Simulation summary

## rutile tellurium dioxide
PBEsol results
volume: 14.4 Å³ per atom
experiment: volume 14.50 Å³/atom (diffraction)

## CrMoC (P3m1), on the lattice of HfMoC
PBE results
average nearest-neighbor distance ⟨dNN⟩: 2.094 Å
average distance from the Cr site to its 3 nearest neighbors: 2.056 Å

## orthorhombic dimolybdenum carbide
MACE-MPA-0 (machine-learned potential) results
formation enthalpy: -0.16 eV atom⁻¹
experiment: formation enthalpy -52.3 kJ/mol (orthorhombic, 298 K)

## GeSi3O8 (P312, trigonal), P312 chemical order, 38% hetero-pairs
PBEsol results
D_calc: 2.429 g/cm³
average nearest-neighbor distance ⟨dNN⟩: 1.631 Å
unit cell dimension a: 5.067 Å
unit cell dimension c: 17.51 Å

## zinc-blende ZnS (F-43m)
BLYP results
bulk modulus: 61 GPa
experiment: bulk modulus 77.1 GPa

## PbO (lead(II) oxide) (Pmn2_1, orthorhombic), lattice fixed to that of SnO
rev-vdW-DF2 results
remark: without LO-TO splitting
maximum zone-center phonon frequency (no LO-TO splitting): 412 1/cm

## In5GaN6 (R3, rhombohedral)
r²SCAN results
remark: doubtful: the gap is so narrow that the bands may be inverted
electron effective mass m*: 0.04 m₀

## Y2CoGa8 (P4/mmm, tetragonal), +1% uniaxial deformation along [001]
MACE-MPA-0 (machine-learned potential) results
volume: 18.4 Å³ per atom

## Mg3Zn5S8 (Pm, monoclinic)
MACE-MPA-0 (machine-learned potential) results
volume: 21.3 Å³ per atom

## SnHfSiO6 (P2, monoclinic)
MACE-MPA-0 (machine-learned potential) results
minimum optical phonon frequency ω_min at the Γ point (imaginary modes negative): -61.73 1/cm

## Mg3Al2N4 (C2/c), -3% uniaxial strain along [001]
vdW-DF results
theoretical direct band gap: 3.006 eV

## cubic perovskite barium ruthenate
CHGNet 0.3.0 (machine-learned potential) results
bulk modulus: 179 GPa